Simulation summary

Zn2SnPbSb4 (I-4) by hybrid DFT (HSE06) => density of states within about 0.2 eV of the Fermi level 0.014 states/eV per atom
wurtzite-derived Mg2PN3, +1% equibiaxial strain in (100) by PET-MAD-S 1.6 (machine-learned potential) => volume 10.9 Å³/atom [experimental value: unstrained Mg2PN3 (Cmc21): volume = 10.87 Å³/atom (diffraction)]
ThNBr (P4/nmm) by rVV10+U => volume 21.8 Å³/atom
CsRb3Fe2O4 (Amm2) by r2SCAN+rVV10 => largest spin moment on one atom 3.112 μB
MgPbHgSnTe4 (P2/m) by optB88-vdW => density of states within about 0.2 eV of the Fermi level 0.239 states/eV per atom
Pb3O4 (Pbam) by PET-MAD-S 1.6 (machine-learned potential) => volume 17.0 Å³/atom [experimental value: Pb3O4 (P42/mbc): volume = 18.20 Å³/atom (293 K, diffraction)]
HfZr2Co3Zn3In3 (Imm2), +1.5% equibiaxial strain in (001) by DFT-PBEsol => energy relative to the unstrained cell 2.274 meV/atom, mean in-plane stress, positive in tension 1.595 GPa
CdCo2O3 (P3m1) by MACE-MPA-0 (machine-learned potential) (remark: not the ground state) => bulk modulus 125 GPa
TaIrTiAl (F-43m) by DFT (r2SCAN) (remark: not the ground state) => volume 15.7 Å³/atom
CuAu2PdIn (P3m1) by SevenNet-0 (machine-learned potential) => volume 18.6 Å³/atom
RuMn (R-3m) by DFT-PBEsol (remark: not the ground state; doubtful) => density of states within about 0.2 eV of the Fermi level 1.496 states/eV per atom, mean Fermi velocity 3.385 10⁵ m/s
CdZn2STe2 (I-4m2) by TASK => hole mass (harmonic mean over directions) 0.315 m_e
TaNb2Mo2Rh (I4mm), under an applied pressure of 8 GPa by DFT (r2SCAN) => lattice constant a 4.504 Å, lattice constant c 18.84 Å, density 11.49 g/cm³, mean distance to the nearest neighbour 2.722 Å, shortest distance from Nb to its first shell of neighbours 2.701 Å, longest distance from Nb to its first shell of neighbours 3.199 Å
Cs2O8IBr (I-4m2), +0.5% biaxial strain in the (001) plane by DFT (r2SCAN) (remark: without LO-TO splitting) => highest zone-center phonon 890 cm-1
Pt2Mo-type VNi2 (Immm) by DFT-PBEsol => lowest optical phonon at the zone centre (negative if imaginary) 190.4 cm⁻¹
RhNiAl2 (Cmmm) by hybrid DFT (HSE06) (remark: doubtful: it relaxed to a cell whose proportions differ from the given one's by over 8%) => volume 12.6 Å³/atom
ordered Mg0.5Cd0.5S (R3m), +1% axial strain in the [0001] direction by WC => energy relative to the unstrained cell 0.486 meV/atom, uniaxial stress, positive in tension 0.650 GPa
Ca3Al2Se6 (R3) by DFT-PBEsol (remark: doubtful) => hole mass (harmonic mean over directions) 2.085 m_e
BaZnPt2O6 (Amm2) by DFT (r2SCAN) => mean distance to the nearest neighbour 2.083 Å, lattice constant a 7.565 Å, lattice constant b 3.217 Å
WMo2Se2Te4 (P3m1), +1% equibiaxial strain in (0001) by HISS => calculated smallest direct gap 0.715 eV
MgGeTe2 (R-3m) by DFT (r2SCAN) => lattice constant a 4.242 Å, lattice constant c 20.62 Å, density 5.457 g/cm³, mean distance to the nearest neighbour 2.987 Å
Cd2ScPd2 (C2/m) by rev-vdW-DF2 => formation energy -0.55 eV/atom
CrCo5 (Cmmm) by DFT (r2SCAN) (remark: doubtful) => formation energy 0.16 eV/atom
ordered K0.75Rb0.25Cl (Cmmm) by DFT-PBEsol (remark: without LO-TO splitting) => highest zone-center phonon 152 cm-1
Ta2NbV3C3 (P3m1) by DFT (r2SCAN) => volume 12.4 Å³/atom
Sn2As2Te5 (P-3m1), -2% equibiaxial strain in (0001) by rVV10 (remark: without LO-TO splitting) => highest zone-center phonon 172 cm-1
In2PtAg (P4/mmm) by DFT-PBEsol (remark: doubtful) => mean Fermi velocity 9.400 10⁵ m/s
WAlSe4 (Cmmm) by SCAN => density of states within about 0.2 eV of the Fermi level 0.637 states/eV per atom
Sc2Pt3Al (R-3m) by MACE-MPA-0 (machine-learned potential) => volume 17.2 Å³/atom
CdHg2ZnTe4 (I-4) by hybrid DFT (HSE06) => electron effective mass 0.06 m_e
trigonal barium silicide (P-3m1), under an applied pressure of 1 GPa by PBEsol+SOC => density of states within about 0.2 eV of the Fermi level 0.341 states/eV per atom, mean Fermi velocity 5.589 10⁵ m/s
VPd2Ni (P4/mmm), same cell size and shape as VPd2Au by DFT (r2SCAN) => mean distance to the nearest neighbour 2.762 Å, mean distance from the Ni site to its 12 nearest neighbours 2.777 Å